Task: estimate the a study of an altermagnet's splitting in HSE06 (with r2SCAN's k-mesh correction) result for Li$_2$Mn$_2$OSe$_2$ (space group I4/mmm).
Answer: mean altermagnetic splitting in HSE06 0.463 eV

Q: What does r2SCAN meta-GGA give for NbMoB(111) surface (space group Cmcm)?
A: The surface energy is 3.03 J/m2.

Task: estimate the r2SCAN meta-GGA result for LaNi$_2$B$_6$ (space group Immm).
Answer: shear modulus 138 GPa and Young's modulus 340 GPa

Task: estimate the DFT (PBE) result for WOs (space group Pmma).
Answer: density 20.38 g/cm³, energy above competing phases 125 meV/atom, cohesive energy 8.31 eV/atom and states at Fermi level 1.06 per eV per atom

Task: estimate the r2SCAN meta-GGA result for RhO(OH) (space group Pmn2$_1$).
Answer: volume 8.2 Å³/atom

Q: What does r2SCAN meta-GGA give for ScMnB$_4$ (space group P6/mmm)?
A: The volume is 8.8 Å³/atom.

Q: What does r2SCAN meta-GGA give for Hf$_3$Zr$_5$N (space group P3m1)?
A: The density is 8.86 g/cm³, the energy above competing phases is 19 meV/atom, the cohesive energy is 6.28 eV/atom and the states at Fermi level is 0.58 per eV per atom.

Task: estimate the DFT (PBE) result for BaDy$_2$NiO$_5$ (space group Immm).
Answer: shear modulus 67 GPa and Young's modulus 172 GPa

Q: What does r2SCAN+rVV10 give for MgTeO$_3$ (space group P6$_3$mc)?
A: The formation energy is -1.93 eV/atom.

Task: estimate the DFT (PBE) result for PON (space group C2).
Answer: volume 18.6 Å³/atom

Q: What does r2SCAN+U give for Li2VO3 (space group C2/m)?
A: The theoretical band gap is 1.47 eV.

Task: estimate the r2SCAN+U result for Mo2OF4 (space group Cmmm).
Answer: volume 16.0 Å³/atom

Q: What does r2SCAN meta-GGA give for CuTiS2 (space group P3m1)?
A: The formation energy is -1.07 eV/atom.

Task: estimate the r2SCAN+U+rVV10 result for Sr$_2$NiO$_2$Br$_2$ (space group I4/mmm).
Answer: formation energy -2.29 eV/atom

Q: What does r2SCAN meta-GGA give for K$_2$PdPt$_2$Se$_4$ (space group Fmmm)?
A: The volume is 26.6 Å³/atom.

Q: What does r2SCAN meta-GGA give for TaSbO4 (space group C2/c)?
A: The volume is 13.7 Å³/atom.
Experimentally, TaSbO4 (Pnna) has a volume of 13.37 Å³/atom (diffraction).